Computed values

| Formula | Symmetry | System | experiment | Theory | Calculated band gap [eV] |
|---|---|---|---|---|---|
| YNiIn | P-62m | (10-10) surface, 12.7 Å film | - | WC | 0.0 |
| WSSe | Pnnm | two-dimensional (2D) nanosheet, 1-layer | WSSe (P3m1): optical gap 1.9 eV (film, 1 layer, 0 K, photoluminescence) | GLLB-SC | 2.3 |
| PbSbO<sub>2</sub>I | Cmcm | (100)-oriented surface, 5.7 Å thick layer | bulk PbSbO2I (alloy, I4/mmm): band gap 2.48 eV (UV/Vis diffuse reflectance) | HISS | 2.7 |
| ScZr<sub>4</sub>Ru<sub>5</sub> | P4/mmm | - | - | MS-PBEl | 0.0 |
| Zr<sub>2</sub>PdAl<sub>3</sub> | P6<sub>3</sub>/mmc | (10-10)-oriented surface, 4.6 Å thick layer | - | HSE06 hybrid DFT | 0.0 |
| RuIr<sub>3</sub> | Pm-3m | (111)-oriented surface, 4.4 Å thick layer | - | PBEsol+DMFT | 0.0 |
| RuRh<sub>2</sub>Pt<sub>6</sub> | C2/m | (100)-oriented surface, 8.2 Å thick layer | - | HSE06 hybrid DFT | 0.0 |
| Hf<sub>3</sub>PdNi<sub>2</sub>Al<sub>3</sub> | P-62m | - | - | HSE12 | 0.0 |